Simulation summary

SiGe [Pmma], +2.4% biaxial strain in the (100) plane
functional: GFN1-xTB (tight binding)
remark: without LO-TO splitting
highest phonon wavenumber at q = 0 (without LO–TO splitting): 416 cm⁻¹
lab value: Si0.5Ge0.5 (diamond-type random alloy, Fd-3m): highest zone-centre phonon 490 cm⁻¹ (film, 300 K, Raman scattering)

PdCu3 [Pm-3m], on the lattice of PdAu3
functional: r²SCAN+rVV10
density of states within about 0.2 eV of the Fermi energy: 0.376 states/eV per atom
mean magnitude of the group velocity on the Fermi surface: 7.392 10⁵ m/s

Th3Ge2 [P4/mbm]
functional: r²SCAN+SOC
mean atomic volume: 26.6 Å3/atom
lab value: volume 26.51 Å³/atom (diffraction)

In2AlP3 [P3m1], cell parameters taken from In2AlAs3
functional: GGA-PBE
compression modulus: 37 GPa

Al6PAs2Sb3 [P3m1]
functional: PET-OMat-S (machine-learned potential)
compression modulus: 57 GPa

ordered Ga0.25Al0.75N [P-43m], +1.8% shear deformation between [001] and [110]
functional: GGA-PBEsol
theoretical minimum direct energy gap: 3.230 eV
lab value: Ga0.25Al0.75N (alloy, wurtzite, P63mc): band gap 5.25 eV (film, 300 K, deep-UV photoluminescence)

TaNi2 [I4/mmm], +1.5% isotropic strain within the (100) plane
functional: MACE-MPA-0 (machine-learned potential)
strain energy per atom: 4.563 meV per atom
mean in-plane stress σ_∥ (positive = tensile): 3.560 GPa

Nb2CSi [Pmmn], pressure: 6 GPa
functional: r²SCAN
density of states within about 0.2 eV of the Fermi energy: 0.536 states/eV per atom